Calculated properties

CaMg2NiSe4 (Fmmm, orthorhombic)
functional: HSE06
formation energy from the elements: -1.35 eV atom⁻¹

GeO2 (Pbca)
functional: LDA
mh* (harmonic average over directions): 4.445 m_0

MgHg2ZnSe4 (R3m)
functional: PET-OMat-S (machine-learned potential)
lowest Γ-point phonon frequency excluding acoustic modes (imaginary reported as negative): 21.69 cm^-1

KNaMgCdBi2 (Pmm2, orthorhombic)
functional: PBEsol
formation energy from the elements: -0.37 eV atom⁻¹

Fe3Ir2PdNi6 (Pmm2, orthorhombic), biaxial ε∥ = +1.2%, (001) plane
functional: HSE06
DOS within ~0.4 eV of EF: 0.279 states/eV per atom
DOS spin polarization near EF: 4.24 %
maximum spin magnetic moment on a single atom: 3.574 Bohr magnetons

Mg2ZnCdO4 (C2/m)
functional: r2SCAN
atomic volume: 10.4 Å³ per atom

MnPt6Ni (P4/mmm, tetragonal)
functional: PBEsol
net spin moment: 0.61 μB per atom

9R-ZnS
functional: Stillinger-Weber (force field)
polycrystalline shear modulus in the Voigt-Reuss-Hill approximation: 22.21 GPa
Young's modulus (Voigt–Reuss–Hill average): 60.97 GPa
elastic stiffness c11: 111.0 GPa
elastic stiffness c12: 64.94 GPa
elastic stiffness c13: 63.15 GPa
elastic stiffness c33: 111.4 GPa
expt.: ZnS (phase not stated): Young's modulus = 74.5 GPa (CVD); ZnS (sphalerite, F-43m): shear modulus = 31.5 GPa (298 K)

PbH3Br (Cmc2_1, orthorhombic)
functional: r2SCAN+D3(BJ)
mh* (harmonic average over directions): 1.141 m_0

SrLa4Mg (P4/mmm, tetragonal)
functional: PBEsol+SOC
DOS within ~0.2 eV of EF: 1.225 states/eV per atom

In2AlP2As (I4/mmm, tetragonal)
functional: PBEsol
bulk elastic modulus: 86 GPa

Mg2HfZrN4 (P2/m), +2% biaxial strain in the (001) plane, other dimensions held
functional: r2SCANh
theoretical lowest direct bandgap: 2.155 eV

W6Ni7 (R-3m, rhombohedral), biaxial ε∥ = +1.5%, (0001) plane
functional: MEAM (force field)
total energy per atom referenced to zero strain: 143.1 meV atom⁻¹
mean in-plane stress σ∥ (positive = tensile): 12.81 GPa

YCl3 (P6_3/m, hexagonal)
functional: PBEsol
bulk elastic modulus: 39 GPa

Ta4IrZn3 (Pmmm, orthorhombic)
functional: SevenNet-0 (machine-learned potential)
atomic volume: 16.0 Å³ per atom

LiO2 (Pa-3)
functional: PET-MAD-S 1.6 (machine-learned potential)
atomic volume: 9.1 Å³ per atom
expt.: LiO2 (Fm-3m): volume = 8.59 Å³/atom (diffraction)

Ba2OTe (P4/nmm, tetragonal), (001) biaxial strain, ε∥ = -3%, ε⊥ = 0
functional: rSCAN
median energy of optical excitations: 6.011 eV

Ca3Mn2FeO9 (P3m1, trigonal)
functional: PBEsol
DOS within ~0.4 eV of EF: 0.282 states/eV per atom
DOS spin polarization near EF: 12.69 %
maximum spin magnetic moment on a single atom: 2.822 Bohr magnetons

Mn2Fe3Ni2 (I4mm, tetragonal), biaxial ε∥ = -1%, (110) plane
functional: PBEsol
remark: doubtful
lattice strain perpendicular to the (110) planes: 1.067 %

Hf3Ga2 (P4/mbm, tetragonal), biaxial ε∥ = +3%, (001) plane
functional: HISS
atomic volume: 19.4 Å³ per atom

Rb3Nb2S11 (C2/c, monoclinic)
functional: HSE06
theoretical electronic band gap: 2.38 eV

MnNi6Zn (P-6m2, hexagonal), -3.6% [1-100] uniaxial strain
functional: PBEsol
remark: doubtful
total energy per atom referenced to zero strain: 10.94 meV atom⁻¹

CsCuGeF6 (P312, trigonal)
functional: r2SCAN
lowest Γ-point phonon frequency excluding acoustic modes (imaginary reported as negative): -50.81 cm^-1

WMo3Se8 (P-6m2, hexagonal), biaxial ε∥ = -1%, (0001) plane
functional: GFN1-xTB (tight binding)
remark: doubtful: it relaxed to a cell whose proportions differ from the given one's by over 8%
atomic volume: 19.4 Å³ per atom